When MoTiC2 in R-3m is calculated with WC, the density of states N(E) averaged over approximately EF ± 0.2 eV is 0.336 states/eV per atom and the average band velocity magnitude at EF is 5.222 10⁵ m/s.
We ran DFT (PBEsol) on AlB2-type niobium diboride (+2% (112̄0) biaxial strain, out-of-plane dimension fixed) and found that its density of states N(E) averaged over approximately EF ± 0.2 eV is 0.361 states/eV per atom, its average band velocity magnitude at EF is 7.836 10⁵ m/s, its direction-averaged ωp is 8.236 eV, its ρ0λ averaged over transport directions is 6.217 10⁻¹⁶ Ω m², its strain energy per atom is 15.87 meV atom⁻¹ and its half-trace of the in-plane stress tensor (compression negative) is 13.33 GPa.
When face-centered cubic silver (+1.5% (001) biaxial strain, out-of-plane dimension fixed) is calculated with revPBE (remark: doubtful), the density of states N(E) averaged over approximately EF ± 0.2 eV is 0.279 states/eV per atom.
We ran WC on tetragonal diplatinum silicide and found that its density of states N(E) averaged over approximately EF ± 0.2 eV is 0.249 states/eV per atom and its average band velocity magnitude at EF is 10.55 10⁵ m/s.
We ran PBE+SOC on NaSr in Pm3̄m, No. 221 and found that its density of states N(E) averaged over approximately EF ± 0.2 eV is 0.702 states/eV per atom and its average band velocity magnitude at EF is 6.587 10⁵ m/s.
When CsCl-type MgPd is calculated with DFT (r2SCAN), the density of states N(E) averaged over approximately EF ± 0.2 eV is 0.408 states/eV per atom, the direction-averaged ωp is 7.803 eV and the ρ0λ averaged over transport directions is 8.046 10⁻¹⁶ Ω m².
We ran PW91 on CuPdSn₂ in P3̄m1, No. 164 and found that its density of states N(E) averaged over approximately EF ± 0.2 eV is 0.335 states/eV per atom and its average band velocity magnitude at EF is 10.12 10⁵ m/s.
When Nb2AlC MAX phase in P63/mmc (at 6 GPa) is calculated with revPBE, the density of states N(E) averaged over approximately EF ± 0.2 eV is 0.374 states/eV per atom.
When B2 nickel monoaluminide is calculated with DFT (r2SCAN), the density of states N(E) averaged over approximately EF ± 0.2 eV is 0.400 states/eV per atom and the average band velocity magnitude at EF is 7.553 10⁵ m/s.
We ran WC on D022 tantalum trialuminide and found that its density of states N(E) averaged over approximately EF ± 0.2 eV is 0.156 states/eV per atom and its average band velocity magnitude at EF is 3.455 10⁵ m/s.
When CNbZr in R3m, No. 160 (lattice fixed to that of TiNbC) is calculated with DFT (r2SCAN), the density of states N(E) averaged over approximately EF ± 0.2 eV is 0.587 states/eV per atom, the average band velocity magnitude at EF is 4.336 10⁵ m/s, the direction-averaged ωp is 5.096 eV, the in-plane Drude plasma frequency is 5.027 eV, the c-axis Drude plasma frequency is 5.233 eV and the ρ0λ averaged over transport directions is 9.804 10⁻¹⁶ Ω m².
When titanium monosulfide (TiS) in P6̄m2, No. 187 is calculated with DFT (PBE) (remark: doubtful), the density of states N(E) averaged over approximately EF ± 0.2 eV is 0.202 states/eV per atom.
We ran DFT (PBEsol) on gallium-I (strained +3.6% in shear between [010] and [001]) and found that its density of states N(E) averaged over approximately EF ± 0.2 eV is 0.217 states/eV per atom, its average band velocity magnitude at EF is 7.822 10⁵ m/s, its direction-averaged ωp is 6.139 eV, its ρ0λ averaged over transport directions is 16.03 10⁻¹⁶ Ω m², its strain energy per atom is 3.127 meV atom⁻¹ and its shear stress component is 1.423 GPa.
We ran WC on AlNTi₂ in P6₃/mmc, No. 194 (-2.4% biaxial strain parallel to (0001)) and found that its density of states N(E) averaged over approximately EF ± 0.2 eV is 0.441 states/eV per atom, its strain energy per atom is 16.97 meV atom⁻¹ and its half-trace of the in-plane stress tensor (compression negative) is -9.155 GPa.
We ran DFT (PBEsol) on NaAg2 in Fd-3m and found that its density of states N(E) averaged over approximately EF ± 0.2 eV is 0.276 states/eV per atom, its modulus of rigidity (Hill average) is 28.16 GPa, its E_VRH is 72.78 GPa, its elastic stiffness constant C11 is 86.02 GPa, its elastic stiffness constant C12 is 44.53 GPa and its elastic stiffness constant C44 is 34.56 GPa.
We ran DFT (r2SCAN) on AlC₂Zr in R3̄m, No. 166 and found that its density of states N(E) averaged over approximately EF ± 0.2 eV is 0.572 states/eV per atom, its average band velocity magnitude at EF is 4.520 10⁵ m/s, its modulus of rigidity (Hill average) is 81.18 GPa, its E_VRH is 215.0 GPa, its elastic stiffness constant C11 is 380.1 GPa and its elastic stiffness constant C12 is 132.8 GPa.
We ran LAK on B2 AgCd (lattice fixed to that of MgAg) and found that its density of states N(E) averaged over approximately EF ± 0.2 eV is 0.248 states/eV per atom, its average band velocity magnitude at EF is 15.03 10⁵ m/s, its modulus of rigidity (Hill average) is 25.31 GPa, its E_VRH is 69.96 GPa, its elastic stiffness constant C11 is 106.5 GPa and its elastic stiffness constant C12 is 94.92 GPa.
When anti-NiAs-type niobium nitride is calculated with DFT (PBEsol), the density of states N(E) averaged over approximately EF ± 0.2 eV is 0.202 states/eV per atom, the average band velocity magnitude at EF is 4.733 10⁵ m/s, the direction-averaged ωp is 3.493 eV, the in-plane Drude plasma frequency is 3.258 eV, the c-axis Drude plasma frequency is 3.919 eV and the ρ0λ averaged over transport directions is 20.55 10⁻¹⁶ Ω m². In experiments on NbN (Fm-3m), the plasma energy is 9.15 eV (film, Drude-Lorentz fit to a published dielectric function), the plasma energy is 8.89 eV (film, Drude-Lorentz fit to a published dielectric function) and the plasma energy is 7.17 eV (film, 295 K, Drude-Lorentz fit to published optical spectra).
We ran MS2 on B2 ZrRu in Pm-3m and found that its density of states N(E) averaged over approximately EF ± 0.2 eV is 0.259 states/eV per atom and its average band velocity magnitude at EF is 7.936 10⁵ m/s.
We ran DFT (PBE) on C15 LaPt₂ in Fd3̄m, No. 227 and found that its density of states N(E) averaged over approximately EF ± 0.2 eV is 0.374 states/eV per atom.
When AgNiAl3 in P3m1 is calculated with LDA (VWN), the density of states N(E) averaged over approximately EF ± 0.2 eV is 0.196 states/eV per atom.
We ran rSCAN on IrCuAl4 in I422 and found that its density of states N(E) averaged over approximately EF ± 0.2 eV is 0.332 states/eV per atom.
When C₂GeMo in R3m, No. 160 is calculated with DFT (PBE), the density of states N(E) averaged over approximately EF ± 0.2 eV is 0.385 states/eV per atom and the average band velocity magnitude at EF is 3.131 10⁵ m/s.
When Ag2CuAl in P3m1 is calculated with DFT (r2SCAN), the density of states N(E) averaged over approximately EF ± 0.2 eV is 0.261 states/eV per atom, the average band velocity magnitude at EF is 9.042 10⁵ m/s, the modulus of rigidity (Hill average) is 35.64 GPa, the E_VRH is 96.77 GPa, the elastic stiffness constant C11 is 158.6 GPa and the elastic stiffness constant C12 is 96.29 GPa.